Simulation summary

crystal, symmetry, measured, theory, volume [Å³/atom]
orthorhombic CrB, -, volume = 8.55 Å³/atom (diffraction), DFT (PBEsol), 8
AgIn, C2/m, -, vdW-DF-C09, 20
layered perovskite Sr2MoO4, -, -, PET-MAD-S 1.6 (machine-learned potential), 14
KRbSn2O3, R-3m, -, DFT (PBEsol), 22
CoNiSi4, R-3m, -, DFT (r2SCAN), 13
Pb2TeS, P4/mmm, -, DFT (r2SCAN), 31
TiSiO4, P321, -, rigid-ion Morse (force field), 19
B2 AlRu, Pm-3m, volume = 13.39 Å³/atom (diffraction), DFT (PBE), 14
TiTaAl4, Amm2, -, SevenNet-l3i5 (machine-learned potential), 16
Pd4As3PBr4, P1, -, DFT (PBE), 23
Sn5Si3Ge2, R3m, -, GFN1-xTB (tight binding), 28
Sb2Se2Te, R3m, volume = 28.79 Å³/atom (diffraction), SevenNet-0+D3(BJ) (machine-learned potential), 28